DFT results

Within PBE+D3(BJ), ZnGeN2 [P-6m2] (at 4 GPa) is found to have a lattice constant a of 3.228 Å, a lattice constant c of 5.444 Å, a density of 5.611 g/cm³, a mean distance to the nearest neighbour of 1.864 Å, a shortest distance from Zn to its first shell of neighbours of 1.864 Å and a longest distance from Zn to its first shell of neighbours of 1.864 Å.
tetragonal MoGeSi [I4mm, #107] (+1.5% [110] uniaxial strain) was studied in PBE, where its lattice constant a equals 3.300 Å, its lattice constant c equals 8.064 Å, its density equals 7.437 g/cm³, its mean distance to the nearest neighbour equals 2.631 Å, its shortest distance from Mo to its first shell of neighbours equals 2.640 Å and its longest distance from Mo to its first shell of neighbours equals 2.763 Å.
Ge4SnSiN8 [R3m] (-0.5% biaxial strain in the (0001) plane) was studied in PBEsol, where its lattice constant a equals 5.823 Å, its lattice constant c equals 14.48 Å, its density equals 6.435 g/cm³, its mean distance to the nearest neighbour equals 1.896 Å, its shortest distance from Si to its first shell of neighbours equals 1.798 Å and its longest distance from Si to its first shell of neighbours equals 1.891 Å.
Within PBEsol, alpha-cristobalite germanium oxide [P4<sub>1</sub>2<sub>1</sub>2, #92] ((110) biaxial strain, ε = -0.8%) is found to have a lattice constant a of 4.972 Å, a lattice constant c of 7.128 Å, a density of 3.944 g/cm³, a mean distance to the nearest neighbour of 1.753 Å, a shortest distance from O to its first shell of neighbours of 1.753 Å and a longest distance from O to its first shell of neighbours of 1.756 Å. Measurements on unstrained GeO2 (α, tetragonal, P42/mnm) find a density of 6.239 g/cm³ (293 K). Measurements on unstrained GeO2 (α-cristobalite type, P41212) find a = 4.99, c = 7.06 Å.
TaW3Mo3 [Cm] was studied in PBE, where its lattice constant a equals 18.34 Å, its lattice constant b equals 4.500 Å, its lattice constant c equals 2.765 Å, its density equals 14.92 g/cm³, its mean distance to the nearest neighbour equals 2.736 Å and its β of the conventional cell equals 95.62 °.
2H-gallium(II) sulfide ((0001) biaxial strain, ε = -1.5%) was studied in PBE+D3(BJ), where its lattice constant a equals 3.537 Å, its lattice constant c equals 15.56 Å, its density equals 4.011 g/cm³, its mean distance to the nearest neighbour equals 2.326 Å, its shortest distance from S to its first shell of neighbours equals 2.326 Å and its longest distance from S to its first shell of neighbours equals 2.326 Å. In the lab, unstrained GaS (2H hexagonal (beta), P63/mmc) shows a = 3.587, c = 15.504 Å (X-ray diffraction). In the lab, unstrained GaS (hexagonal (lamellar), P63/mmc) shows a density of 3.86 g/cm³.
Within PBE, ScBi2AlO6 [R3] is found to have a lattice constant a of 5.606 Å, a lattice constant c of 14.08 Å, a density of 7.613 g/cm³, a mean distance to the nearest neighbour of 2.034 Å, a shortest distance from O to its first shell of neighbours of 1.917 Å and a longest distance from O to its first shell of neighbours of 2.043 Å.
Within r2SCAN, Al8Cu2PtRu [C222, #21] is found to have a lattice constant a of 5.004 Å, a lattice constant b of 8.493 Å, a lattice constant c of 8.524 Å, a density of 5.859 g/cm³, a mean distance to the nearest neighbour of 2.535 Å and a shortest distance from Al to its first shell of neighbours of 2.531 Å.
Si2CO6 [C222] (at 5 GPa) was studied in PBEsol, where its lattice constant a equals 4.826 Å, its lattice constant b equals 8.065 Å, its lattice constant c equals 5.226 Å, its density equals 2.680 g/cm³, its mean distance to the nearest neighbour equals 1.473 Å and its shortest distance from Si to its first shell of neighbours equals 1.603 Å.
Within PBE, tetragonal CuInO<sub>2</sub> (copper indium oxide) [P4mm, #99] (under an applied pressure of 3 GPa) is found to have a lattice constant a of 3.959 Å, a lattice constant c of 3.130 Å, a density of 7.120 g/cm³, a mean distance to the nearest neighbour of 2.068 Å, a shortest distance from Cu to its first shell of neighbours of 1.989 Å and a longest distance from Cu to its first shell of neighbours of 1.989 Å.
Within PBE, monoclinic iridium nickel silicide IrNi<sub>3</sub>Si<sub>4</sub> [Pm, #6] is found to have a lattice constant a of 5.261 Å, a lattice constant b of 3.365 Å, a lattice constant c of 5.823 Å, a density of 7.742 g/cm³, a mean distance to the nearest neighbour of 2.323 Å and a β of the conventional cell of 90.02 °.
TiZrO4 [R-3m] was studied in PBEsol, where its lattice constant a equals 3.508 Å, its lattice constant c equals 16.80 Å, its density equals 5.649 g/cm³, its mean distance to the nearest neighbour equals 2.088 Å, its shortest distance from Ti to its first shell of neighbours equals 2.044 Å and its longest distance from Ti to its first shell of neighbours equals 2.118 Å. In experiments on TiZrO4 (orthorhombic, Pbcn), the density is 5.15 g/cm³ (theoretical density from unit cell).